Computed values

## YRh2B2C (I4/mmm)
r²SCAN, from the Fermi surface results
mean plasma frequency: 4.63 eV

## CeCr2Si2C (P4/mmm)
r2SCAN results
largest atomic moment: 1.48 μB
magnetisation: 0.50 T
size of the spin polarisation at Fermi level: 9 %
lead of parallel spins over the best other order: 6 meV per magnetic atom

## Y3GaO6 (Cmc21)
HSE06 results
calculated band gap: 5.44 eV
expt.: band gap 5.49 eV (powder, UV-visible absorption)

## aluminum diboride (P6/mmm), wavelength: 250, thickness: 10
PBEsol results
redness a*: 3
yellowness b*: 7
chroma C*: 8
share of sunlight that a flat surface absorbs: 25 %
transmittance of daylight through a film 10 nm thick: 56 %
width of the hyperbolic range of photon energy: 0.15 eV

## BaNi4O8 (R-3m)
r²SCAN+U results
largest atomic moment: 1.67 μB
magnetisation: 0.00 T
lead of parallel spins over the best other order: -2 meV per magnetic atom

## DyHg6 (100) (P4/mmm)
r2SCAN results
work function: 3.82 eV

## Mg4VO5 (C2/m), temperature: 300, mass of: V, mass: 24.3
Boltzmann equation in the hybrid HSE06, with V's mass set to 24.3 results
mean width of the phonons, as a share of their frequency, at 300 K by the Boltzmann equation in HSE06, with one element's mass changed: 0.68 %
share of the lattice thermal conductivity that is tunnelling between modes at 300 K by the Boltzmann equation in HSE06, with one element's mass changed: 2.37 %
share of the heat-carrying phonons' scattering that is by four-phonon collisions at 300 K by the Boltzmann equation in HSE06, with one element's mass changed: 8.6 %
free path beyond which half of the heat is carried at 300 K by the Boltzmann equation in HSE06, with one element's mass changed: 37.8 nm

## Y2CuGe4O12 (P-1)
Boltzmann equation in r²SCAN results
share of the lattice thermal conductivity that is tunnelling between modes at 300 K by the Boltzmann equation in r2SCAN: 11.17 %
mean width of the phonons, as a share of their frequency, at 300 K by the Boltzmann equation in r2SCAN: 2.13 %